| crystal | symmetry | system | expt. | theory | remark | ω_max(Γ) [cm⁻¹] |
|---|---|---|---|---|---|---|
| tetragonal MoAl₄ | I4/m | - | - | SevenNet-0 (machine-learned potential) | doubtful: it relaxed to a cell whose proportions differ from the given one's by over 8%; without LO-TO splitting | 233 |
| γ-TaNO | - | - | TaNO (P21/c): highest zone-centre phonon = 835 cm⁻¹ (powder, Raman at ambient conditions) | DFT-PBEsol | without LO-TO splitting | 949 |
| Sn2GePb5 | Pm | +4.5% biaxial strain in the (001) plane, other dimensions held | - | DFT-r2SCAN | without LO-TO splitting | 155 |
| ilmenite-type ZnSiO₃ | R3̄ | at 2.5 GPa | - | DFT-r2SCAN | without LO-TO splitting | 803 |
| tetragonal Au₃Li | P4/mmm | on the lattice of Au3Zn | - | DFT-HSE06 | without LO-TO splitting | 362 |
| rhombohedral NaZnCl₃ | R3̄ | - | - | DFT-PBEsol | without LO-TO splitting | 256 |
| orthorhombic Zr₃Ru | Immm | - | - | DFT-r2SCAN | without LO-TO splitting | 219 |
| Sn3TeSe5 | P3m1 | - | - | rVV10 | without LO-TO splitting | 220 |
| cubic PtSb₂ | Fm3̄m | - | PtSb2 (Pa-3): highest zone-centre phonon = 202 cm⁻¹ (single crystal, 295 K, far-infrared reflectivity) | HSE12s+SOC | without LO-TO splitting | 131 |
| tetragonal ScZrTaO₆ | P4₂nm | +2.4% biaxial strain in the (001) plane | - | MACE-MPA-0+D3(BJ) (machine-learned potential) | without LO-TO splitting | 772 |
| tetragonal Cu₂ZnZrSe₄ | I4̄2m | - | - | DFT-PBEsol | without LO-TO splitting | 262 |
| monoclinic GaIn₃P₃Sb | Cm | - | - | PET-OMat-S (machine-learned potential) | without LO-TO splitting | 293 |
| MgInAlSe4 | I-4 | - | - | DFT-r2SCAN | without LO-TO splitting | 366 |
| monoclinic ScHOSe | P2₁/m | - | - | DFT-r2SCAN | without LO-TO splitting | 3609 |
| tetragonal Ga₅PAs₄ | I4̄m2 | -0.8% biaxial strain in the (001) plane | - | DFT-r2SCAN | without LO-TO splitting | 362 |
| ottemannite (Sn2S3) | Pnma | +1.5% uniaxial strain along [010] | - | DFT-PBEsol | without LO-TO splitting | 309 |
| tetragonal VGeSi | I4mm | - | - | DFT-PBEsol | without LO-TO splitting | 335 |
| Zr2RhHg | P4/mmm | - | - | PET-OMat-S (machine-learned potential) | without LO-TO splitting | 186 |
| MgCa2F6 | P-31m | +1.5% uniaxial strain along [0001] | - | DFT-PBEsol | without LO-TO splitting | 424 |
| trigonal BaMnWO₆ | P312 | -1% uniaxial strain along [11-20] | - | CHGNet 0.3.0 (machine-learned potential) | without LO-TO splitting | 685 |
| monoclinic Y₅InN₆ | P2/m | +1.6% biaxial strain in the (010) plane | - | DFT-HSE06 | without LO-TO splitting | 577 |
| orthorhombic NaIn₂I₃ | Immm | -1.5% biaxial strain in the (010) plane | - | DFT-PBEsol | without LO-TO splitting | 142 |
| CoCuPd8 | Cmmm | at 6 GPa | - | SevenNet-0 (machine-learned potential) | without LO-TO splitting | 234 |
| monoclinic Mg₃Zn₃S₂Te₃Se | Cm | +1% uniaxial strain along [010] | - | DFT-r2SCAN | without LO-TO splitting | 327 |